[r2SCAN meta-GGA] Y2PF3 [Cmmm], at 6 GPa: longest F bond length in the first coordination shell = 2.153 angstrom, volumetric strain = -7.956 %
[DFT (PBE)] orthorhombic GeHfO4 [No. 65], on the lattice of GeTiO4: average nearest-neighbor distance ⟨dNN⟩ = 1.897 angstrom, average nearest-neighbor distance at the 6-coordinate Hf site = 2.019 angstrom
[DFT (PBEsol)] tetragonal TlCuZrN2 [No. 115]: formation energy from the elements = -0.35 eV atom⁻¹
[DFT-LDA] trigonal ordered InSe0.75S0.25 [No. 156]: K0 = 30 GPa
[DFT (PBEsol)] tetragonal Li2HfWO6 [No. 83]: lowest zone-center optical phonon frequency (negative if imaginary) = -238.1 1/cm
[r2SCAN meta-GGA] orthorhombic BaPbTi2O6 [No. 38]: volume = 12.8 Å³/atom
[PBE+D3] delafossite AuAlO2 [No. 166], at 3 GPa (remark: doubtful): mean density of states in a window of roughly ±0.2 eV centred on EF = 0.042 states/eV per atom
[r2SCAN meta-GGA] trigonal ordered HgS0.5Se0.25Te0.25 [No. 156] (remark: without LO-TO splitting): highest-frequency Γ mode without LO–TO splitting = 264 1/cm
[r2SCAN+D3(BJ)] vacancy-ordered double perovskite Cs2PdI6, +2% uniaxial strain along [110]: volume = 41.0 Å³/atom
[rVV10] rhombohedral Zr2Rh4AlPb [No. 166]: mean density of states in a window of roughly ±0.2 eV centred on EF = 0.650 states/eV per atom
[AM05] hexagonal ZnS: orientationally averaged effective hole mass (harmonic average) = 0.432 m_0 [lab value: hole mass = 0.49 m_e (in the basal plane, top)]
[r2SCAN meta-GGA] tetragonal ordered SrHf0.5Zr0.5O3 [No. 83]: theoretical Eg^dir = 4.224 eV
[r2SCAN+SOC] tetragonal YRu2P2 [No. 139], +1% uniaxial strain along [001]: mean density of states in a window of roughly ±0.2 eV centred on EF = 0.345 states/eV per atom, energy relative to the unstrained structure = 0.915 meV per atom, uniaxial stress (tension positive) = 1.874 GPa
[DFT (PBEsol)] LaZnSbS [P4/nmm], -4.5% biaxial strain in the (100) plane (remark: doubtful): mean density of states in a window of roughly ±0.2 eV centred on EF = 0.109 states/eV per atom
[HSE06 hybrid DFT] trigonal GdYO3 [No. 156], on the lattice of LaYO3 (remark: doubtful: the step to a band edge, which was taken from another method's bands, may not hold here): theoretical VBM–CBM gap = 5.21 eV
[r2SCAN meta-GGA] BaAl2HfO6 [P4/mmm]: formation energy from the elements = -3.13 eV atom⁻¹